{"formula": "LaSc2N3", "sg": "Immm", "xc": "r2SCAN", "heat of formation [eV/atom]": -1.81}
{"formula": "Mn2VS3", "sg": "R-3m", "xc": "r2SCAN+rVV10", "mean atomic volume [Å³/atom]": 16.6}
{"formula": "CsLi3TiS4", "sg": "R3m", "xc": "HSEsol", "mean atomic volume [Å³/atom]": 26.1}
{"formula": "PbHg2F6", "sg": "Immm", "xc": "r2SCAN", "heat of formation [eV/atom]": -1.93}
{"formula": "Co3Rh2Pt", "sg": "Cmcm", "xc": "r2SCAN", "magnetization M [μB/atom]": 1.33}
{"formula": "CuHfTaTe5", "sg": "Cmc21", "xc": "r2SCAN+rVV10", "mean atomic volume [Å³/atom]": 28.7}
{"formula": "Fe3AlC", "sg": "R-3m", "case": "(01-12) surface", "xc": "r2SCAN", "surface formation energy [J/m²]": 2.42}
{"formula": "Fe2HfSe4", "sg": "C2/c", "xc": "HSE06+D3", "maximum local moment m_max [Bohr magnetons]": 3.35, "Js [T]": 0.00, "energy of the lowest non-ferromagnetic order relative to the ferromagnetic state [meV per magnetic atom]": -158}
{"formula": "PdRu2O4", "sg": "P-1", "xc": "r2SCAN+U", "density [g/cc]": 7.34, "E_hull (compound itself excluded from the hull) [meV per atom]": 253}
{"formula": "Rh2GaAs", "sg": "Pmn21", "xc": "r2SCAN", "mean atomic volume [Å³/atom]": 15.1}
{"formula": "ScTiVN3", "sg": "P3m1", "xc": "r2SCAN", "bulk modulus B [GPa]": 248}
{"formula": "WC-type RuB", "xc": "r2SCAN", "bulk modulus B [GPa]": 325, "observed": "bulk modulus = 261 GPa (powder)"}